DFT results

Compound, Symmetry, Case, Functional, Remark, Calculated band gap [eV], experiment
BN, Fmm2, +4.5% shear strain between [001] and [100], HSE06, -, 4.67, "unstrained BN (hexagonal (h-BN), P63/mmc): band gap 5.8 eV (reflection)"
Sn3Si5GeC3, Cm, +3% biaxial strain in the (001) plane, r2SCAN, -, 0.00, -
HgPb3SeTe3, No. 38, -, LDA, -, 0.25, -
Hg3Mg2SeTe4, No. 160, in the unit cell of Mg2Hg3STe4, r2SCANh, -, 0.50, -
Cd2Sn2SSe3, No. 160, in the unit cell of Sn2Ge2SSe3, LDA, -, 0.00, -
Mo, No. 66, -, HSE06, -, 0.00, "Mo (phase not stated): band gap 0 eV (a metal, no gap)"
TaWB, Cmcm, -, r2SCAN+SOC, -, 0.00, -
Zr3S2Se4, No. 146, uniaxial strain ∥ [0001]: +2%, HSE06+D3, -, 1.23, -
Ca2SSe, R-3m, "+1.5% uniaxial strain along [0001], other dimensions held", DD-PBE0, -, 3.37, -
Sn3Ge2SiN8, R3m, at 6 GPa, optPBE-vdW, -, 0.69, -
galena (PbS), -, -, HSE06, -, 0.86, "band gap 0.41 eV (cubic, 298 K)"
Au, No. 229, -, HSE06, -, 0.00, "Au (Fm-3m): band gap 0 eV (a metal, no gap)"
Co3InN, Pm-3m, on the lattice of Co3PdN, M06-SX, -, 0.00, -
TaCsOBr2Cl2, No. 5, -, r2SCAN+D3(BJ)-ATM, -, 2.75, -
Sn2MgBaTe4, No. 10, -, WC, doubtful: the gap is so narrow that the bands may be crossed or inverted, 0.06, -
NaRbK2OI2, I4mm, -, HSE06, -, 2.48, -